## Pb2STe [R-3m, No. 166]
r²SCAN results
remark: without LO-TO splitting
ω_max(Γ): 215 cm-1

## ZnAl4Sb4S [R3m, No. 160]
PET-OMat-S (machine-learned potential) results
G_H: 25.62 GPa
Young's modulus (Voigt–Reuss–Hill average): 65.36 GPa
second-order elastic constant C11: 84.56 GPa
second-order elastic constant C12: 32.69 GPa
second-order elastic constant C13: 25.95 GPa
second-order elastic constant C33: 99.22 GPa

## CuInS2 (copper indium sulfide) [R3m, No. 160]
r²SCAN results
ΔH_f: -0.58 eV/atom
expt.: CuInS2 (I-42d): formation enthalpy = -0.5744 eV/atom

## RbTl2NbSe4 (rubidium thallium niobium selenide) [I-42m, No. 121]
DD-RSH-CAM results
computed min. direct gap: 3.100 eV